Calculated properties

r2SCAN meta-GGA run on TiAg2Al5 in I4/mmm, no. 139, lattice parameters set to TiCo2Al5 values finished: incompressibility = 219 GPa
MACE-MPA-0 (machine-learned potential) run on VSe (vanadium monoselenide) in P63/mmc, no. 194, (10-10) plane strained biaxially by +1.2% (remark: not the ground state) finished: cell volume per atom = 18.0 Å³/atom; vs experiment: unstrained VSe (P63/mmc): volume 16.59 Å³/atom (diffraction)
WC run on MgScAl6 in P4/mmm, no. 123, (001) plane strained biaxially by +1% finished: density of states within about 0.2 eV of the Fermi energy = 0.431 states/eV per atom
AM05 run on Y3Sc3Al2N8 in R3m, no. 160 (remark: doubtful: the gap is so narrow that the bands may be crossed or inverted) finished: calculated minimum vertical band gap = 0.771 eV
DFT-LDA run on Pd4AuCuSn2 in Pmmm, no. 47, (001) plane strained biaxially by -1.5% finished: cell volume per atom = 15.4 Å³/atom
SevenNet-0 (machine-learned potential) run on SrIr3Ga2 in P6/mmm finished: cell volume per atom = 18.5 Å³/atom
DFT (PBEsol) run on SrCoS2 in P4/nmm, no. 129 finished: enthalpy of formation = -1.23 eV per atom
MACE-MPA-0 (machine-learned potential) run on Nb2Co3Al in P4/mmm, +4.5% biaxial strain in the (110) plane finished: cell volume per atom = 14.0 Å³/atom
SevenNet-l3i5 (machine-learned potential) run on RuNiGe2Si2 in R-3m, no. 166 finished: incompressibility = 146 GPa
r²SCAN+D3(BJ) run on TaSn2S6 in R-3, no. 148 finished: enthalpy of formation = -0.78 eV per atom
DFT-LDA run on Pt6Cu3AlIn2 in C2/m, no. 12 finished: density of states within about 0.4 eV of the Fermi energy = 0.251 states/eV per atom
DFT (PBEsol) run on CeLu2In3 in P4/mmm, no. 123 finished: cell volume per atom = 24.4 Å³/atom
SevenNet-0 (machine-learned potential) run on IrCuAl2 in Cmme, no. 67, under an applied pressure of 1.5 GPa finished: cell volume per atom = 13.5 Å³/atom
r²SCAN+rVV10 run on LiY2Cu2 in P4/mbm, no. 127, under an applied pressure of 8 GPa finished: cell volume per atom = 18.9 Å³/atom
DFT (PBEsol) run on Sr4Mg4SnSb3 in Pm finished: cell volume per atom = 28.9 Å³/atom
HSE06 hybrid DFT run on Cr3NiN in P-4m2, no. 115 finished: density of states within about 0.4 eV of the Fermi energy = 0.706 states/eV per atom